{"formula": "rock-salt GeS", "sg": "Fm-3m", "case": "at 5 GPa", "xc": "PBEsol", "cell volume per atom [A^3/atom]": 17.9, "measured": "GeS (Pnma) at ambient pressure: volume 20.48 Å³/atom (diffraction)"}
{"formula": "Ti7C3N4", "sg": "R3m", "case": "+0.75% biaxial strain parallel to (11-20)", "xc": "r2SCAN", "near-Fermi-level density of states (DOS, window half-width ≈ 0.4 eV) [states/eV per atom]": 0.314, "strain energy [meV per atom]": 2.050, "average in-plane stress (tensile positive) [GPa]": 4.477}
{"formula": "Al2BiLaO6", "sg": "Fm-3m", "xc": "r2SCAN", "calculated VBM–CBM gap [eV]": 2.70}
{"formula": "ordered Sn0.5Ge0.5O2", "sg": "P321", "case": "external pressure of 2 GPa", "xc": "PBEsol", "cell volume per atom [A^3/atom]": 19.3}
{"formula": "IrSrBaO4", "sg": "I4mm", "case": "+2.4% biaxial strain parallel to (001)", "xc": "SevenNet-l3i5 (machine-learned potential)", "cell volume per atom [A^3/atom]": 15.6}
{"formula": "Zn2FeLa", "sg": "P4/mmm", "xc": "PBEsol", "remark": "not the ground state", "cell volume per atom [A^3/atom]": 17.7}
{"formula": "zinc monoselenide (ZnSe)", "sg": "P4/nmm", "case": "-3% biaxial strain parallel to (001)", "xc": "PBEsol+D3(BJ)-ATM", "cell volume per atom [A^3/atom]": 20.0, "measured": "unstrained ZnSe (F-43m): volume 22.55 Å³/atom (diffraction)"}
{"formula": "GaAl3As4", "sg": "R3m", "xc": "PBEsol", "calculated VBM–CBM gap [eV]": 1.20, "measured": "Ga0.25Al0.75As (alloy, F-43m): band gap 2.0 eV (300 K, indirect, Schottky barrier photoresponse)"}
{"formula": "niobium(IV) telluride (NbTe2)", "case": "nanosheet", "xc": "SCAN", "near-Fermi-level density of states (DOS, window half-width ≈ 0.2 eV) [states/eV per atom]": 0.702}
{"formula": "AlLa5O9", "sg": "P3m1", "xc": "HSE06@PBE", "calculated minimum direct band gap [eV]": 4.024}
{"formula": "Pb2ReTaSi2", "sg": "C2/m", "xc": "PBEsol", "⟨d⟩ from the Re site to its 6 NNs [angstrom]": 2.898}
{"formula": "TiNbSe4", "sg": "P-4m2", "xc": "MACE-MPA-0 (machine-learned potential)", "E_form [eV atom⁻¹]": -0.58}
{"formula": "CrTaC2", "sg": "P4/mmm", "case": "keeping the TaMoC2 lattice", "xc": "WC", "near-Fermi-level density of states (DOS, window half-width ≈ 0.2 eV) [states/eV per atom]": 0.489, "Fermi-surface average of vF [10⁵ m/s]": 3.422, "spin polarisation near the Fermi level [%]": 42.41, "maximum local spin moment [μ_B]": 2.235}
{"formula": "PdIrSi2", "sg": "Pmn2_1", "xc": "SevenNet-0 (machine-learned potential)", "remark": "doubtful: it relaxed to a cell whose proportions differ from the given one's by over 8%", "cell volume per atom [A^3/atom]": 14.7}
{"formula": "Sn3GeSi2N8", "sg": "Pm", "xc": "HSE06@PBE", "calculated VBM–CBM gap [eV]": 2.44}
{"formula": "Zn3Cd2Mg2O7", "sg": "R3m", "case": "-2.4% biaxial strain parallel to (0001)", "xc": "PBE", "strain energy [meV per atom]": 9.539, "average in-plane stress (tensile positive) [GPa]": -4.697}
{"formula": "NbTaNa2O6", "sg": "R-3", "xc": "r2SCAN", "lowest q = 0 optical phonon frequency ν_opt (minus sign if imaginary) [cm-1]": -127.6, "one-third of the trace of the high-frequency dielectric tensor": 5.117, "long-wavelength refractive index n∞ averaged over polarisation directions": 2.262, "birefringence (ne − no)": 0.020}
{"formula": "AlCu2Ag", "sg": "F-43m", "xc": "PBE", "near-Fermi-level density of states (DOS, window half-width ≈ 0.2 eV) [states/eV per atom]": 0.265, "Fermi-surface average of vF [10⁵ m/s]": 12.37}
{"formula": "NbTaCu6Se8", "sg": "P-42m", "xc": "PBE+rVV10L", "directional harmonic mean hole mass ⟨1/mh*⟩⁻¹ [m₀]": 0.592}
{"formula": "V3Ta3C4", "sg": "P-3m1", "case": "at 5 GPa", "xc": "PET-OMat-S (machine-learned potential)", "cell volume per atom [A^3/atom]": 11.9}
{"formula": "ScMnWO6", "sg": "C2/c", "xc": "PBE+U", "maximum local spin moment [μ_B]": 3.840}
{"formula": "ZnK6S4", "sg": "P6_3mc", "case": "+1.5% strain along [11-20], no Poisson relaxation", "xc": "PBE", "remark": "doubtful", "directional harmonic mean hole mass ⟨1/mh*⟩⁻¹ [m₀]": 1.343}
{"formula": "copper difluoride (CuF2)", "case": "nanosheet, in-plane εxx = εyy = +2.4%", "xc": "HSEsol", "net magnetization [μB/atom]": 0.33}
{"formula": "GaCuPt", "sg": "F-43m", "xc": "PBEsol", "crystal density [g/cm3]": 11.76, "average nearest-neighbour interatomic distance [angstrom]": 2.469, "lattice parameter a [angstrom]": 5.703, "⟨d⟩ from the Ga site to its 4 NNs [angstrom]": 2.469}
{"formula": "GeSe", "case": "sheet, +1.5% uniaxial strain along a shortest lattice vector", "xc": "LDA", "E_vac − E_VBM [eV]": 4.53}
{"formula": "W2CuCdO8", "sg": "P2", "xc": "PET-OMAD-S (machine-learned potential)", "cell volume per atom [A^3/atom]": 11.7}
{"formula": "cubic strontium titanium trioxide", "case": "shear strain of +0.75% between the [110] and [001] directions", "xc": "GW (G0W0@LDA)", "calculated VBM–CBM gap [eV]": 3.37, "measured": "unstrained SrTiO3 (Pm-3m): band gap 3.2 eV (298 K)"}
{"formula": "Ag8LuCsSb4", "sg": "C2/m", "xc": "r2SCAN", "near-Fermi-level density of states (DOS, window half-width ≈ 0.4 eV) [states/eV per atom]": 0.202}
{"formula": "Ru2YSi2", "sg": "I4/mmm", "xc": "PBE", "remark": "without LO-TO splitting", "highest phonon wavenumber at q = 0 (without LO–TO splitting) [cm-1]": 389}
{"formula": "Cu11Ag3Co2", "sg": "P3m1", "xc": "LDA", "lattice parameter a [angstrom]": 2.580, "unit cell dimension c [angstrom]": 33.17, "crystal density [g/cm3]": 9.903, "average nearest-neighbour interatomic distance [angstrom]": 2.497}
{"formula": "Cu2VGe", "sg": "P4/mmm", "xc": "PBEsol", "E_form [eV atom⁻¹]": -0.11}
{"formula": "LiBSe2", "sg": "P3m1", "xc": "PBE+D3(BJ)", "cell volume per atom [A^3/atom]": 17.6}